Compound	Symmetry	Case	Functional	Remark	Calculated E_gap [eV]	experiment
N1 O2 Sr1 Ta1	No. 99	on the lattice of BaTaNO2	hybrid DFT (HSE06)	doubtful: two programs disagree under PBEsol	2.78	unstrained N1 O2 Sr1 Ta1 (alloy, I4/mcm): band gap = 2.11 eV
Cl2 O2 W1	No. 26	-	DD-r²SCANH+SOC	-	4.33	Cl2 O2 W1 (Cc): band gap = 2.8 eV (UV-vis diffuse reflectance)
Ba1 Cd1 F2 H2 O2	No. 6	-	LC-ωPBE	-	10.48	-
Pd1 Se1 Te1	No. 14	-0.8% uniaxial strain along [010]	hybrid DFT (HSE06)	-	0.00	-
K2HfF4BrCl	Cm	at 3 GPa	DFT (r2SCAN)	-	5.65	-
Al3 Cu1 Ru2	No. 123	-	LAK	-	0.00	-
Fe3 W1	No. 221	-	HISS	-	0.00	-
L12 Ni3Ge	No. 221	+1.6% uniaxial strain along [111]	hybrid DFT (HSE06)	-	0.00	-